Calculated properties

rhombohedral AgCrSe₂ (space group R3̄m) | DFT (r2SCAN) | shear modulus 15.7 GPa | Young's modulus 43.4 GPa | Poisson ratio 0.38 | density 5.78 g/cm³ | hydrostatic bulk modulus 56.9 GPa | universal anisotropy index 18 [experimental value: AgCrSe2 (R3m): bulk modulus = 57.8 GPa (roughly, at room temperature, from ultrasonic speeds of sound)]
tetragonal Ti₃Ni₄Al (space group P4/mmm) | DFT (r2SCAN) | shear modulus 44.1 GPa | Young's modulus 122 GPa | Poisson ratio 0.38 | density 6.48 g/cm³ | hydrostatic bulk modulus 174 GPa | universal anisotropy index 1.1
orthorhombic Sr₂BiGaTe₅ (space group Cmc2₁) | r2SCAN+rVV10 | shear modulus 17.9 GPa | Young's modulus 46.0 GPa | Poisson ratio 0.29 | density 6.03 g/cm³ | hydrostatic bulk modulus 35.6 GPa | universal anisotropy index 1.0
Mg3AuAl3Si2 (space group P-62m) | DFT (r2SCAN) | shear modulus 51.7 GPa | Young's modulus 130 GPa | Poisson ratio 0.26 | density 4.29 g/cm³ | hydrostatic bulk modulus 88.6 GPa | universal anisotropy index 0.12
tetragonal Ti₂NbMo₅ (space group I4/mmm) | DFT (r2SCAN) | shear modulus 47.5 GPa | Young's modulus 133 GPa | Poisson ratio 0.40 | density 8.75 g/cm³ | hydrostatic bulk modulus 215 GPa | universal anisotropy index 1.5
hexagonal ScAuGe (space group P6₃mc) | DFT (r2SCAN) | shear modulus 50.7 GPa | Young's modulus 132 GPa | Poisson ratio 0.30 | density 9.33 g/cm³ | hydrostatic bulk modulus 110 GPa | universal anisotropy index 0.36
Fe(CO3)(O2) (space group P1) | r2SCAN+U+rVV10 | shear modulus 26.9 GPa | Young's modulus 70.6 GPa | Poisson ratio 0.31 | density 3.29 g/cm³ | hydrostatic bulk modulus 58.1 GPa | universal anisotropy index 5.1
triclinic C₉H₁₀AsNO₄ (space group P1̄) | r2SCAN+rVV10 | shear modulus 6.4 GPa | Young's modulus 16.9 GPa | Poisson ratio 0.32 | density 1.87 g/cm³ | hydrostatic bulk modulus 13.3 GPa | universal anisotropy index 5.1
BaCa2Au2 (space group Cmc21) | DFT (r2SCAN) | shear modulus 10.5 GPa | Young's modulus 28.2 GPa | Poisson ratio 0.34 | density 6.41 g/cm³ | hydrostatic bulk modulus 28.7 GPa | universal anisotropy index 0.75
monoclinic BaSr₅Ga₄ (space group C2/m) | DFT (r2SCAN) | shear modulus 12.1 GPa | Young's modulus 30.9 GPa | Poisson ratio 0.28 | density 3.94 g/cm³ | hydrostatic bulk modulus 23.7 GPa | universal anisotropy index 0.48
trigonal BaInBi (space group P3m1) | r2SCAN+rVV10 | shear modulus 15.7 GPa | Young's modulus 40.5 GPa | Poisson ratio 0.29 | density 6.87 g/cm³ | hydrostatic bulk modulus 31.3 GPa | universal anisotropy index 4.1
rhombohedral TlDySe₂ (space group R3̄m) | r2SCAN+rVV10 | shear modulus 27.4 GPa | Young's modulus 68.7 GPa | Poisson ratio 0.25 | density 7.68 g/cm³ | hydrostatic bulk modulus 46.7 GPa | universal anisotropy index 0.81 [experimental value: density = 7.44 g/cm³ (α-NaFeO2 type, X-ray)]
orthorhombic La₂CuSn₆ (space group Amm2) | DFT (r2SCAN) | shear modulus 40.9 GPa | Young's modulus 101 GPa | Poisson ratio 0.23 | density 7.18 g/cm³ | hydrostatic bulk modulus 62.1 GPa | universal anisotropy index 0.15
monoclinic Pd₈Au₂Ge (space group C2/m) | DFT (r2SCAN) | shear modulus 36.0 GPa | Young's modulus 101 GPa | Poisson ratio 0.40 | density 12.9 g/cm³ | hydrostatic bulk modulus 164 GPa | universal anisotropy index 5.3
cubic TaPdCu₄ (space group F4̄3m) | DFT (r2SCAN) | shear modulus 90.7 GPa | Young's modulus 237 GPa | Poisson ratio 0.30 | density 11.7 g/cm³ | hydrostatic bulk modulus 201 GPa | universal anisotropy index 0.00
CaCu2In3 (space group Cmcm) | DFT (r2SCAN) | shear modulus 24.4 GPa | Young's modulus 64.2 GPa | Poisson ratio 0.31 | density 6.64 g/cm³ | hydrostatic bulk modulus 50.8 GPa | universal anisotropy index 1.8
monoclinic BiSn₄S₇ (space group Cm) | r2SCAN+rVV10 | shear modulus 17.5 GPa | Young's modulus 45.5 GPa | Poisson ratio 0.30 | density 5.18 g/cm³ | hydrostatic bulk modulus 36.4 GPa | universal anisotropy index 1.3
tetragonal CdBeS₂ (space group I4̄2d) | DFT (r2SCAN) | shear modulus 35.1 GPa | Young's modulus 91.4 GPa | Poisson ratio 0.30 | density 4.04 g/cm³ | hydrostatic bulk modulus 75.8 GPa | universal anisotropy index 0.75
rhombohedral Mg₃Cu₇Zn₂ (space group R3̄m) | DFT (r2SCAN) | shear modulus 33.5 GPa | Young's modulus 90.7 GPa | Poisson ratio 0.36 | density 6.34 g/cm³ | hydrostatic bulk modulus 105 GPa | universal anisotropy index 0.33
tetragonal BaGa₂Sn₂ (space group I4/mmm) | DFT (r2SCAN) | shear modulus 19.9 GPa | Young's modulus 52.5 GPa | Poisson ratio 0.32 | density 6.34 g/cm³ | hydrostatic bulk modulus 47.7 GPa | universal anisotropy index 2.2
Y2AsSe (space group P4/mmm) | DFT (r2SCAN) | shear modulus 54.8 GPa | Young's modulus 135 GPa | Poisson ratio 0.23 | density 5.69 g/cm³ | hydrostatic bulk modulus 84.3 GPa | universal anisotropy index 0.89
hexagonal La₃UO₆Cl₃ (space group P6₃/m) | DFT (r2SCAN) | shear modulus 41.4 GPa | Young's modulus 107 GPa | Poisson ratio 0.29 | density 6.38 g/cm³ | hydrostatic bulk modulus 82.5 GPa | universal anisotropy index 0.30
YbZnIn (space group P63/mmc) | DFT (r2SCAN) | shear modulus 38.0 GPa | Young's modulus 92.4 GPa | Poisson ratio 0.21 | density 8.62 g/cm³ | hydrostatic bulk modulus 50.8 GPa | universal anisotropy index 0.45
cubic K₂MnCl₆ (space group Fm3̄m) | r2SCAN+U | shear modulus 9.4 GPa | Young's modulus 24.0 GPa | Poisson ratio 0.27 | density 2.51 g/cm³ | hydrostatic bulk modulus 17.3 GPa | universal anisotropy index 0.37 [experimental value: density = 2.56 g/cm³ (K2PtCl6 type, powder, X-ray density)]